Calculated properties

Compound; Space group; System; experiment; Functional; Result
Ba₂PbSe₄; P2₁/m, #11; -; -; HSE06; computed band gap 1.27 eV
FeCoRuGe; F-43m; -; -; r2SCAN; formation energy -0.20 eV/atom
ThNi₄Al; Cmmm, #65; -; -; r2SCAN; net magnetic moment 0.00 μB/atom
Y₃Fe₇Ni₂; R-3m, #166; -; -; r2SCAN; volume 15.5 Å³/atom
IrSCl₃; P2₁, #4; -; -; r2SCAN+rVV10; "density 4.54 g/cm³; energy above competing phases 9 meV/atom; cohesive energy 3.57 eV/atom"
orthorhombic CsPbCl₃; Pnma, #62; -; "linear thermal expansion coefficient 42 10⁻⁶/K (295 K); CsPbCl3 (cubic perovskite, Pm-3m): Grüneisen parameter 1.526 (323 K, thermodynamic, pulse ultrasonic elastic constants)"; r2SCAN+rVV10, quasi-harmonic to first order; "mean linear thermal expansion at 300 K by r2SCAN 28.3 10⁻⁶/K; mean Grüneisen parameter at 300 K by r2SCAN 1.64; thermal pressure coefficient at 300 K by r2SCAN 1.92 MPa/K"
Hg3O2I; P-1; -; -; r2SCAN+D4; formation energy -0.36 eV/atom
ScNiP; P-6m2; -; -; r2SCAN; "shear modulus 70 GPa; Young's modulus 181 GPa"
Ce2PtSi3; P6/mmm; -; -; the Hubbard-I limit (on PBEsol, with multiplets scaled to measurement); "f ion's valence in the Hubbard-I limit 3; energy to bring an electron from the filled bands into the f shell, in the Hubbard-I limit 4.0 eV"
ThNBr; P4/nmm, #129; NM calculation; -; r2SCAN+rVV10; computed band gap 2.86 eV
NiBr₂; R-3m, #166; -; volume 24.21 Å³/atom (diffraction); PBE; volume 27.8 Å³/atom
Cs₂NaMn₃P₃; P4/nmm, #129; -; -; r2SCAN+rVV10; volume 23.7 Å³/atom
LaCoO3; Pm-3m; -; LaCoO3 (R-3c): formation enthalpy -1232 kJ/mol (powder, 298.15 K, acid solution calorimetry); r2SCAN+U; formation energy -2.51 eV/atom
Mn₄CdZn₂Al; I4/mmm, #139; -; -; r2SCAN; formation energy -0.06 eV/atom
Na₂CuIO₆; P2₁/c, #14; -; -; r2SCAN; "density 5.14 g/cm³; energy above competing phases 88 meV/atom; cohesive energy 3.30 eV/atom"
Cs₃LaI₆; P4₂/m, #84; -; -; r2SCAN+rVV10; "density 4.49 g/cm³; energy above competing phases -17 meV/atom; cohesive energy 3.34 eV/atom"
TiFeAs; P4/nmm; -; -; r2SCAN; "lowest optical vibration at Γ 113 cm⁻¹; highest vibration at Γ, without the longitudinal shift 289 cm⁻¹"
S₈O; Cm, #8; -; -; r2SCAN+D4; formation energy -0.10 eV/atom
LiAsSeS; Cc, #9; -; -; HSE06; computed least direct gap 1.09 eV
Co₁₁VO₁₆; R-3m, #166; -; -; r2SCAN+U; "shear modulus 80 GPa; Young's modulus 212 GPa"
NaPtTaTe3; P21/m; -; -; r2SCAN; formation energy -0.58 eV/atom
Li₃Hg; Pnma, #62; -; Li3Hg (Fm-3m): volume 17.65 Å³/atom (diffraction); r2SCAN; volume 19.9 Å³/atom
Li₃CdNb₂O₄; R-3m, #166; -; -; r2SCAN; volume 11.4 Å³/atom
LiBeCl3; Cmc21; -; -; PBE; formation energy -1.61 eV/atom
RbTlLuF₅; C222₁, #20; -; -; PBE; volume 19.4 Å³/atom
TlLuSe₂; R-3m, #166; -; -; HSE06; computed band gap 1.46 eV
Ta5C4; P-3m1; -; -; PBE; formation energy -0.61 eV/atom
Ca₂SiB₇; Pmc2₁, #26; compare: mixture; -; RPBE; "volume in RPBE 11.89 Å³ per atom; formation energy in RPBE -0.381 eV per atom"
GdPdAl₂; Cmcm, #63; -; -; PBE; "density 6.78 g/cm³; energy above competing phases -4 meV/atom; cohesive energy 4.34 eV/atom; states at Fermi level 0.53 per eV per atom"
ThNiSi (112); I4₁md, #109; NM calculation; -; r2SCAN; surface energy 1.41 J/m2
LuBiWO₆; Cc, #9; -; -; DD-r2SCANH with spin-orbit coupling; computed band gap 4.46 eV
cubic pyrochlore Ca₂Nb₂O₇; -; -; volume 12.56 Å³/atom (diffraction); r2SCAN; volume 12.9 Å³/atom